Computed values

TiPtAg (P4/nmm, No. 129)
functional: HISS
theoretical bandgap: 0.00 eV

PdNi₂Cd₃ (P4/mmm, No. 123)
functional: WC
N(E) within ~0.4 eV of EF: 0.443 states/eV per atom

TiCr₂Mn (F4̄3m, No. 216)
functional: r²SCAN
cell length a: 5.776 Å
volumetric mass density: 7.129 g cm⁻³
⟨dNN⟩: 2.501 Å

MoW₃N₈ (P6̄m2, No. 187)
functional: PBEsol
transverse wave speed cT in a polycrystalline solid: 4.584 km/s
Debye temperature from elastic constants: 717.3 K

MoSSe (Cm, No. 8)
functional: rVV10
remark: without LO-TO splitting
highest Γ-point phonon frequency: 411 1/cm
measured: MoSSe (Janus 2H-type monolayer, P3m1): highest zone-centre phonon 441 cm⁻¹ (monolayer, 298 K, Raman)

Cd₂Zn₄S₃Te₃ (P3m1, No. 156)
functional: SG4
remark: without LO-TO splitting
highest Γ-point phonon frequency: 321 1/cm

Ga₂NP (R3m, No. 160)
functional: PET-OMat-S (machine-learned potential)
lowest zone-center optical phonon frequency (negative if imaginary): 64.78 1/cm

BSi₂Sb (I4̄2d, No. 122)
functional: vdW-DF2
atomic volume: 20.0 Å^3/atom

BaHfBi₂ (R3̄m, No. 166), +2% equibiaxial strain in (0001)
functional: HSE06
lowest zone-center optical phonon frequency (negative if imaginary): 68.83 1/cm

Cd3ZnTe4 (Amm2), -1.5% uniaxial strain along [100]
functional: r²SCAN
theoretical direct gap Eg,dir: 1.117 eV

Nb₃WO₈ (Pm3̄m, No. 221), +2.4% [111] uniaxial strain
functional: HSE06
theoretical bandgap: 0.00 eV

Cu2GaAlO4 (Pnnm)
functional: PET-OMAD-S (machine-learned potential)
atomic volume: 10.4 Å^3/atom